- tetragonal InSbSe₂ (space group P4/mmm, tetragonal): r²SCAN+D3(BJ) volume 25.4 A^3/atom
- 2H-TaS2 (space group P63/mmc), -3% biaxial strain in the (0001) plane: LDA volume 16.9 A^3/atom [experiment: unstrained TaS2 (P63/mmc): volume 19.18 Å³/atom (diffraction)]
- tetragonal yttrium nickel borocarbide (YNi₂B₂C) (space group I4/mmm, tetragonal), (100) biaxial strain, ε = +2.4%: r²SCAN volume 11.0 A^3/atom
- cubic Hg₃Cu (space group Pm-3m, cubic): PBEsol volume 19.0 A^3/atom
- Ta2WTi2 (space group I4mm): PBEsol volume 16.6 A^3/atom
- trigonal ordered Sn₀.₅Ge₁.₅C (space group P3m1, trigonal), (0001) biaxial strain, ε = -0.8%: PBEsol volume 16.6 A^3/atom
- rhombohedral Ge₄C (space group R3m, rhombohedral), (0001) biaxial strain, ε = +3%: HSE12 volume 19.2 A^3/atom
- CrSi2-type tantalum digermanide: HSE06 volume 16.0 A^3/atom [experiment: volume 15.79 Å³/atom (diffraction)]
- tetragonal Cu₂HgSnTe₄ (space group I-42m, tetragonal): r²SCAN volume 30.3 A^3/atom
- B3 beryllium selenide: r²SCAN+rVV10 volume 17.1 A^3/atom
- RbAlPH (space group P63mc): LDA volume 20.6 A^3/atom
- orthorhombic SnTi₂O (space group Cmmm, orthorhombic): HSE06 volume 15.5 A^3/atom